Simulation summary

compound, symmetry, case, method, result, experimental value
Ca6La3C, No. 166, -, DFT (PBE), net spin moment 0.00 μB per atom, -
Ba2MgFeO6, No. 225, -, r2SCAN meta-GGA, E_form -2.30 eV per atom, -
Cs2LiRhI6, Fm-3m, -, r2SCAN meta-GGA, computed bandgap energy 0.72 eV, -
Na2ICl3, R-3m, -, r2SCAN meta-GGA, E_form -1.44 eV per atom, -
BaAg2SiS4, No. 121, -, r2SCAN+rVV10, volume 22.6 Å3/atom, -
K2Ni3S4, Fddd, -, r2SCAN meta-GGA, net spin moment 0.00 μB per atom, -
antifluorite sodium monoxide, -, -, r2SCAN meta-GGA, volume 13.8 Å3/atom, volume = 14.25 Å³/atom (diffraction)
Ca2LaF7, No. 139, -, r2SCAN meta-GGA, net spin moment 0.00 μB per atom, -
Fe2IrTcO8, No. 3, -, r2SCAN meta-GGA, maximum local magnetic moment 3.66 Bohr magnetons; magnetization 0.00 T; absolute DOS spin polarization at E_F 100 %; magnetic energy difference ΔE = E_other − E_FM (lowest-energy other order) -133 meV per magnetic atom, -
Ba2Zr3O8, No. 12, -, r2SCAN meta-GGA, net spin moment 0.00 μB per atom, -
NaYS4, No. 125, -, r2SCAN meta-GGA, net spin moment 0.00 μB per atom, -
Fe2Ni3Pt3, No. 47, -, r2SCAN meta-GGA, ρ_calc 14.01 g cm⁻³; energy relative to competing phases 16 meV atom⁻¹; E_coh 5.30 eV per atom; density of states at the Fermi level 0.56 per eV per atom, -
Sc3In, No. 221, -, DFT (PBE), net spin moment 0.39 μB per atom, Sc3In (P63/mmc): saturation moment per atom = 0.05 μB
Sc16Ge7C6, No. 99, -, "the learned potential PET-MAD, at its own relaxed structure and not DFT's", volume after relaxation with a machine learning potential 17.61 Å3/atom; formation energy from a machine learning potential at its own optimized geometries -0.715 eV per atom; energy relative to competing phases from a machine-learning potential at its own optimized geometries 142 meV atom⁻¹, -
Cs3NiO2(O2)2, No. 2, -, r2SCAN+U, computed direct band gap 0.76 eV, -
NaMn2AsS, No. 10, -, r2SCAN meta-GGA, maximum local magnetic moment 4.05 Bohr magnetons; magnetization 0.00 T; magnetic energy difference ΔE = E_other − E_FM (lowest-energy other order) -324 meV per magnetic atom, -
ZnReF6, No. 83, -, "r2SCAN with spin-orbit coupling, self-consistent", MAE per unit volume K in r2SCAN with self-consistent spin-orbit coupling -3.21 MJ/m³; MCA energy per magnetic atom calculated self-consistently with r²SCAN -2.392 meV, -
K2HgIBr3, No. 4, -, r2SCAN+rVV10, E_form -1.29 eV per atom, -
Zr2Ni9Pt, No. 115, -, r2SCAN meta-GGA, E_form -0.40 eV per atom, -
TaNF, C2/m, -, r2SCAN meta-GGA, ρ_calc 8.70 g cm⁻³, -
Li2BaEuSb2, No. 164, -, r2SCAN meta-GGA, E_form -1.13 eV per atom, -
Pd5As, No. 12, -, DFT (PBE), ρ_calc 10.86 g cm⁻³; energy relative to competing phases -28 meV atom⁻¹; E_coh 3.85 eV per atom; density of states at the Fermi level 0.56 per eV per atom, "Pd5As (monoclinic): density = 11.37 g/cm³ (single crystal, calculated from X-ray cell, X-ray diffraction)"
SrFe2Se4, No. 40, -, r2SCAN+rVV10, computed bandgap energy 0.87 eV, -
NiMnTeO6, No. 113, -, r2SCAN+U, net spin moment 0.56 μB per atom, -
thallium indium selenide, No. 119, spin polarization neglected, r2SCAN+rVV10, computed bandgap energy 1.23 eV, "TlInSe2 (I4/mcm): band gap = 1.22 eV (single crystal, 300 K, indirect)"
Li2BeSnS4, No. 82, -, r2SCAN meta-GGA, net spin moment 0.00 μB per atom, -
CrFe2GaGe2, No. 65, -, r2SCAN meta-GGA, magnetic energy difference ΔE = E_other − E_FM (lowest-energy other order) 13 meV per magnetic atom, -
Ni2AuSn4, R-3m, -, r2SCAN meta-GGA, net spin moment 0.00 μB per atom, -
IrF4, Fdd2, -, r2SCAN meta-GGA, E_form -1.58 eV per atom, -
Li5Sn, P6/mmm, -, DFT (PBE), net spin moment 0.00 μB per atom, -
CsCl-type ScCd, -, -, r2SCAN meta-GGA, ρ_calc 5.98 g cm⁻³; energy relative to competing phases -66 meV atom⁻¹; E_coh 2.87 eV per atom; density of states at the Fermi level 0.81 per eV per atom, -
1T-RhTe2, P-3m1, -, optB86b-vdW, volume 24.1 Å3/atom, RhTe2 (Pa-3): volume = 22.27 Å³/atom (diffraction)